DFT results

rev-vdW-DF2 gives Co3B (Pnma) (remark: not checked against measurements) an E_form of -0.2 eV atom⁻¹.
rev-vdW-DF2 predicts that monoclinic CuF2 (P21/c) (remark: not checked against measurements; open d shells are described poorly without a U) has an E_form of -1.6 eV atom⁻¹. As measured, it has a formation enthalpy of -542.7 kJ/mol (298 K).
RPBE//rev-vdW-DF2 gives Nb5P3 (No. 62) (remark: not checked against measurements) an E_form (from solid Nb and black phosphorus) of -0.9 eV atom⁻¹.
optB88-vdW//rev-vdW-DF2 predicts that beta-silicon nitride (remark: not checked against measurements; has imaginary modes) has an E_form of -1.2 eV atom⁻¹. Measurements on it find a formation enthalpy of -1.226 eV/atom (powder, 298.15 K, fluorine combustion calorimetry).
r2SCAN+rVV10//rev-vdW-DF2 predicts that B2 NiAl (Pm-3m) has an E_form of -0.7 eV atom⁻¹. Experimentally, it has a formation enthalpy of -28.1 kcal/mol (298 K).
optB88-vdW//rev-vdW-DF2 gives PdP3 (Im-3) (remark: not checked against measurements; counts from a falsely ferromagnetic state of an element) an E_form (from solid Pd and black phosphorus) of -0.2 eV atom⁻¹.
rev-vdW-DF2 gives anti-CdI2-type dititanium oxide (remark: not checked against measurements) an E_form of -1.9 eV atom⁻¹.
optB88-vdW//rev-vdW-DF2 gives Ni3Si2 (Cmcm) an E_form of -0.4 eV atom⁻¹. In the lab, Ni3Si2 (orthorhombic, Cmc21) shows a formation enthalpy of -224 kJ/mol (298 K).
RPBE on r2SCAN geometries gives nickel monosilicide (NiSi) (No. 62) an E_form of -0.5 eV atom⁻¹. Experimentally, it has a formation enthalpy of -21.41 kcal/mol (298 K).
PBEsol on rescaled r2SCAN geometries predicts that tungsten carbide (WC) (No. 187) has an E_form of -0.2 eV atom⁻¹. When it is measured, the formation enthalpy is -38.1 kJ/mol (hexagonal, 298 K, error above 10%).
optB86b-vdW on r2SCAN geometries predicts that MoP (P-6m2) has an E_form of -0.7 eV atom⁻¹.
optB88-vdW//rev-vdW-DF2 predicts that Mo4P3 (No. 62) (remark: not checked against measurements) has an E_form (from solid Mo and black phosphorus) of -0.5 eV atom⁻¹.
rev-vdW-DF2 predicts that trimolybdenum phosphide (Mo3P) (No. 121) (remark: not checked against measurements) has an E_form (from solid Mo and black phosphorus) of -0.4 eV atom⁻¹.
RPBE//rev-vdW-DF2 gives cubic hafnium(IV) nitride (remark: not checked against measurements) an E_form of -1.3 eV atom⁻¹.
RPBE//rev-vdW-DF2 predicts that cubic vanadium nitride (remark: not checked against measurements; has imaginary modes) has an E_form of -0.8 eV atom⁻¹. As measured, VN (Fm-3m) has a formation enthalpy of -217.2 kJ/mol (298 K).
rev-vdW-DF2 predicts that NiSi2 (Fm-3m) has an E_form of -0.3 eV atom⁻¹. Experimentally, it has a formation enthalpy of -92.9 kJ/mol, or -0.321 eV/atom (298 K).
rev-vdW-DF2 gives Fe3C-type Pd3Si (remark: counts from a falsely ferromagnetic state of an element) an E_form of -0.6 eV atom⁻¹. Measurements on it find a formation enthalpy of -253 kJ/mol (298 K).
r2SCAN+rVV10//rev-vdW-DF2 gives Hf5Si4 (No. 92) an E_form of -0.9 eV atom⁻¹.